Computed values

Calculations on ScNi2Cd [Fm-3m] with DFT-PBEsol (remark: without LO-TO splitting) yield a top zone-centre optical mode of 239 1/cm. With DFT-r2SCAN, we obtain for MoIrCo3Ni3 [P-4m2] (remark: doubtful; without LO-TO splitting) a top zone-centre optical mode of 252 1/cm. Calculations on LuSc2ZnN [P4/mmm] with PBEsol+U+D3(BJ) (remark: without LO-TO splitting) yield a top zone-centre optical mode of 497 1/cm. Experiment gives SiO2 (rutile (stishovite), P42/mnm) a highest zone-centre phonon of 967 cm⁻¹ (Raman scattering). With DFT-PBEsol, we obtain for β-cristobalite silicon(IV) oxide [Fd-3m] (remark: without LO-TO splitting) a top zone-centre optical mode of 1189 1/cm. Calculations on MgRh5P [P4/mmm] with SevenNet-l3i5 (machine-learned potential) (remark: without LO-TO splitting) yield a top zone-centre optical mode of 301 1/cm. Calculations on AlB2-type tungsten diboride with PET-OMat-S (machine-learned potential) (remark: without LO-TO splitting) yield a top zone-centre optical mode of 814 1/cm. With DFT-PBEsol, we obtain for Mo3Ir2Ni [P-6m2] (remark: without LO-TO splitting) a top zone-centre optical mode of 252 1/cm. With EAM (force field), we obtain for TaMo8 [I4/mmm] (remark: without LO-TO splitting) a top zone-centre optical mode of 252 1/cm. With SevenNet-0 (machine-learned potential), we obtain for Zn3CuSe4 [P-43m] (remark: without LO-TO splitting) a top zone-centre optical mode of 199 1/cm. With PET-OMAD-S (machine-learned potential), we obtain for AuInSe2 [R-3m] (remark: without LO-TO splitting) a top zone-centre optical mode of 256 1/cm. Experiment gives CO2 (alpha-CO2 (cubic), Pa-3) a highest zone-centre phonon of 2344 cm⁻¹ (film, 65 K, infrared transmission spectroscopy). Calculations on carbon dioxide (CO2) [P42/mnm] (at a pressure of 2 GPa) with vdW-DF3-opt1 (remark: without LO-TO splitting) yield a top zone-centre optical mode of 2328 1/cm. With PET-OMat-S (machine-learned potential), we obtain for Ir4Ni5 [I4/mmm] (remark: without LO-TO splitting) a top zone-centre optical mode of 256 1/cm. Calculations on IrAgCu2 [P2/m] with DFT (LDA) (remark: without LO-TO splitting) yield a top zone-centre optical mode of 268 1/cm. With PET-OMat-S (machine-learned potential), we obtain for MnPdNi6 [P-6m2] (remark: without LO-TO splitting) a top zone-centre optical mode of 279 1/cm. With DFT-r2SCAN, we obtain for Ti5FeZn4 [P4/mmm] (remark: doubtful; without LO-TO splitting) a top zone-centre optical mode of 291 1/cm. Calculations on Sr2UNiO6 [Fm-3m] with CHGNet 0.3.0 (machine-learned potential) (remark: without LO-TO splitting) yield a top zone-centre optical mode of 748 1/cm.